Li2ThN2 in P-3m1, trigonal / PET-OMat-S (machine-learned potential) / V/N 13.1 Å^3/atom [observed: Li2ThN2 (P-3): volume 13.11 Å³/atom (diffraction)]
Nb2IrAl5 in C2/m, monoclinic / HSE06 hybrid DFT / V/N 15.8 Å^3/atom
Mg2TiVIr2Zn2 in P-4m2, tetragonal / r2SCAN+SOC / V/N 14.7 Å^3/atom
hexagonal zinc telluride in P63mc, hexagonal / DFT (PBEsol) / V/N 28.0 Å^3/atom [observed: volume 27.59 Å³/atom (diffraction)]
C6H8N10O10 in P-1, triclinic, pressure: 6 GPa / MACE-MPA-0+D3(BJ) (machine-learned potential) / V/N 8.6 Å^3/atom [observed: C6H8N10O10 (P-1) at ambient pressure: volume 10.11 Å³/atom (173 K, diffraction)]
CdPb4S3Se2 in I4/mmm, tetragonal / r2SCAN meta-GGA / V/N 27.0 Å^3/atom
ZnMoO4 in C2/c / rVV10 / V/N 12.3 Å^3/atom [observed: ZnMoO4 (P-1): volume 14.27 Å³/atom (diffraction)]
Sr2IrAl2 in C2/m / DFT (PBEsol) / V/N 25.8 Å^3/atom
CClN in I4mm, tetragonal / SevenNet-0+D3(BJ) (machine-learned potential) / V/N 23.9 Å^3/atom [observed: CClN (Pmmn): volume 21.63 Å³/atom (diffraction)]
VPd6In in P4/mmm, tetragonal / MACE-MPA-0 (machine-learned potential) / V/N 15.7 Å^3/atom
ZnSnSb2 in I-42d, +1.6% uniaxial strain along [110] / HSE06 hybrid DFT / V/N 32.0 Å^3/atom
SrCuO6I in P-31c, -1% biaxial strain in the (0001) plane / DFT (PBEsol) / V/N 13.5 Å^3/atom
Cu3Al2InSe6 in C2, monoclinic / r2SCAN+D3(BJ) / V/N 21.9 Å^3/atom
Sr3Mg2Ag2As4 in P-3m1, trigonal / rSCAN / V/N 25.1 Å^3/atom
Ti4Ir2Si3Ge in Amm2, orthorhombic / MACE-MPA-0 (machine-learned potential) / V/N 14.7 Å^3/atom
VRu4Ge3 in I4/mmm, tetragonal / PET-OMat-S (machine-learned potential) / V/N 13.9 Å^3/atom
Ni2PtCu4Al3 in P3m1, trigonal, pressure: 8 GPa / SG4 / V/N 13.0 Å^3/atom
VPtTe4 in P2/m, monoclinic / r2SCAN+D3(BJ) / V/N 25.8 Å^3/atom
CuFeNi4 in Pmmm, orthorhombic / DFT (PBEsol) / V/N 10.7 Å^3/atom
InGa5Te3Se3 in Cm, monoclinic / r2SCAN+D3(BJ) / V/N 28.6 Å^3/atom
TiSiC2 in R3m, rhombohedral, ordered, space group R3m, 25% unlike pairs / r2SCAN meta-GGA / V/N 11.7 Å^3/atom
Mg2ScMoO6 in C2/m / MACE-MPA-0 (machine-learned potential) / V/N 11.5 Å^3/atom
Pb2MgSe3 in Immm, orthorhombic, (001) biaxial strain, ε = +2% / HSE06 hybrid DFT / V/N 27.2 Å^3/atom
Sn4C2AsSe in P-6m2, hexagonal / r2SCAN+rVV10 / V/N 18.6 Å^3/atom